Formula	Symmetry	Case	Method	Volume [Å³/atom]	experimental value
Pd4GeSi	Pmn21	-	PBEsol	14.4	-
ordered InP0.6As0.4	Imm2	-	r2SCAN	26.8	-
CoIr2Si6	P-3m1	-2% [1-100] uniaxial strain	PET-MAD-S 1.6 (machine-learned potential)	14.4	-
cubic SrZrO3	Pm-3m	at 3 GPa	PET-MAD-S 1.6 (machine-learned potential)	14.0	SrZrO3 (Pnma) at ambient pressure: volume 13.79 Å³/atom (diffraction)
ordered Si0.5Ge0.5	P-3m1	-1.2% (0001) biaxial strain	PBEsol	21.0	-
ordered In1.5Ga0.5O3	R3	+3% (0001) biaxial strain	PBE	12.8	-
HfVP2	Imm2	-	PBE	15.9	-
Pt4Ni4Ge3Si5	Pm	+1.2% [010] uniaxial strain	PET-OMat-S (machine-learned potential)	14.4	-
hexagonal caesium magnesium chloride	P63/mmc	-0.5% (0001) biaxial strain	PBE	29.8	-
PtAg	Pm-3m	-	EAM (force field)	16.0	-
Cu2ZnPbS4	I-42m	-	PBEsol	20.2	-
Ag2TaNbO6	R3	-	PBEsol	12.0	-
ordered Ta0.5Nb0.5Ga3	P4/mmm	-1.5% (001) biaxial strain	r2SCAN	15.2	-
CSi7	I-42m	-	GFN1-xTB (tight binding)	18.7	-
Co7Cu3	Amm2	-	PET-OMat-S (machine-learned potential)	11.1	-
Mg2ZrTiO6	P4/mmm	-	AM05	12.3	-
TlTaO4	Cmc21	-1.6% (001) biaxial strain	MACE-MPA-0 (machine-learned potential)	14.2	-
IrCo2Al6	P4/mmm	external pressure of 4 GPa	PBEsol	15.0	-
AlB2-type tantalum diboride	-	-	PET-MAD-S 1.6 (machine-learned potential)	9.1	volume 8.93 Å³/atom (diffraction)
Na3V6N11	P4bm	at 4 GPa	r2SCAN	13.1	-
InGaPAs	P3m1	+1% biaxial strain in the (0001) plane	r2SCAN+D3(BJ)	24.3	-
L12 PtCu3	-	-	SevenNet-0 (machine-learned potential)	12.9	-
FeNiB2	Cm	-	PBEsol	7.7	-
SnGeSi4N8	Pm	-	PET-OMat-S (machine-learned potential)	11.9	-
SnPtS2Se2	P2/m	-	LDA+SOC	20.9	-
TaWGa6	C2/m	-	PBE	15.9	-
NaCl-type lanthanum monoselenide	-	-	PET-MAD-S 1.6 (machine-learned potential)	28.4	volume 27.65 Å³/atom (diffraction)
LiCuIn2S4	I-4	-	PET-OMAD-S (machine-learned potential)	21.5	-
W6C5	C2/m	+1% uniaxial strain along [100]	SevenNet-0 (machine-learned potential)	11.2	-
AuCuNiSn	Pmn21	+1% [001] uniaxial strain	PBE	15.6	-
CsCl-type tin antimonide	-	-	PBEsol	26.2	SnSb (Fm-3m): volume 28.79 Å³/atom (diffraction)
PbCuTe2	P4/mmm	-	PBEsol	26.8	-